DFT results

cooperite (platinum(II) sulfide), +0.75% biaxial strain in the (001) plane / GFN1-xTB (tight binding) (remark: doubtful: it relaxed to a cell whose proportions differ from the given one's by over 8%) / atomic volume: 18.8 A^3/atom; vs measured: unstrained PtS (P42/mmc): volume 18.36 Å³/atom (diffraction)
1T-HfSe2 (P-3m1), -0.5% biaxial strain in the (0001) plane / r²SCAN+rVV10 / atomic volume: 25.0 A^3/atom
Co₃GePdSi₃ (R3) / r²SCAN+rVV10 / atomic volume: 11.7 A^3/atom
AuLiSn₂ (P3̄m1), -1% uniaxial strain along [0001] / DFT (PBEsol) / atomic volume: 21.8 A^3/atom